Calculated properties

Task: estimate the SevenNet-0 (machine-learned potential) result for NaBiNb2O6 in P4/mmm (at 10 GPa).
Answer: V/N 13 A^3/atom

Q: What does PBE+D3(BJ) give for SnReS2Se2 in P3m1?
A: The V/N is 21 A^3/atom.

Q: What does DFT (PBEsol) give for TiSi5C6 in P3m1?
A: The V/N is 11 A^3/atom.

Task: estimate the DFT (PBE) result for TaNb3C4 in Cmmm.
Answer: V/N 11 A^3/atom

Q: What does SevenNet-l3i5 (machine-learned potential) give for In2GaP2Bi in P3m1 (-0.5% biaxial strain in the (0001) plane)?
A: The V/N is 28 A^3/atom.

In experiments on unstrained ZnSiO3 (C2/c), the volume is 11.05 Å³/atom (diffraction).
Task: estimate the DFT (PBE) result for ZnSiO3 in C2/m (+2% uniaxial strain along [010]).
Answer: V/N 10 A^3/atom

In experiments on unstrained GaN (P63mc), the volume is 11.52 Å³/atom (diffraction).
Q: What does PBE+D3(BJ)-ATM give for zinc-blende GaN (-1.2% biaxial strain in the (001) plane)?
A: The V/N is 11 A^3/atom.

Task: estimate the GFN1-xTB (tight binding) result for ordered Ge0.5Si1.5C3 in Cm (-2% biaxial strain in the (001) plane) (remark: doubtful: it relaxed to a cell whose proportions differ from the given one's by over 8%).
Answer: V/N 10 A^3/atom

Q: What does MACE-MPA-0 (machine-learned potential) give for Pt2PdNiSi4 in Pm (at 15 GPa)?
A: The V/N is 13 A^3/atom.

Q: What does PBE+D3(BJ) give for CaPTe3 in R-3?
A: The V/N is 32 A^3/atom.

Q: What does MACE-MPA-0+D3(BJ) (machine-learned potential) give for ordered In0.25Ga0.75S in P3m1 (-1.5% uniaxial strain along [1-100])?
A: The V/N is 23 A^3/atom.

Task: estimate the DFT (PBE) result for ordered GeS0.25Se1.75 in C2 (+1% biaxial strain in the (010) plane).
Answer: V/N 30 A^3/atom

Q: What does PBE+D3(BJ) give for ordered HgS0.5Te0.5 in P3m1?
A: The V/N is 31 A^3/atom.

When MoB2 (P6/mmm) is measured, the volume is 8.14 Å³/atom (diffraction).
Q: What does DFT (PBEsol) give for AlB2-type MoB2?
A: The V/N is 9 A^3/atom.

Q: What does DFT (LDA) give for ordered HgS0.8Te0.2 in I-4m2 (+1% biaxial strain in the (100) plane)?
A: The V/N is 27 A^3/atom.

Q: What does PET-OMat-S (machine-learned potential) give for zinc-blende Si0.5Ge0.5?
A: The V/N is 22 A^3/atom.